Task: estimate the MACE-MPA-0 (machine-learned potential) result for K2NbRuO6 (space group Fm-3m).
Answer: average volume per atom 12.8 A^3/atom

Q: What does CHGNet 0.3.0 (machine-learned potential) give for Ru3Ni (space group Pmm2) (-0.75% biaxial strain in the (001) plane)?
A: The average volume per atom is 13.2 A^3/atom.

Q: What does AM05 give for yuanjiangite (AuSn)?
A: The average volume per atom is 22.8 A^3/atom.
Measurements on AuSn (P63/mmc) find a volume of 22.35 Å³/atom (diffraction).

Task: estimate the r²SCAN result for ordered In0.4Ga0.6N (space group R3m).
Answer: average volume per atom 13.1 A^3/atom

Q: What does MS1 give for ordered Mg0.5Hg0.5SnO3 (space group R3)?
A: The average volume per atom is 12.5 A^3/atom.

Q: What does PET-OMat-S (machine-learned potential) give for Al2SSeTe (space group P1) (P1 order with 52% unlike pairs)?
A: The average volume per atom is 27.4 A^3/atom.

Task: estimate the r²SCAN+D3(BJ) result for InGa3S4 (space group R3m) (at 4 GPa).
Answer: average volume per atom 20.8 A^3/atom

Q: What does GGA-PBEsol give for Sb2Te3 (space group R-3c) (uniaxial strain ε = +2% along [1-100])?
A: The average volume per atom is 34.7 A^3/atom.
When unstrained Sb2Te3 (R-3m) is measured, the volume is 31.24 Å³/atom (diffraction).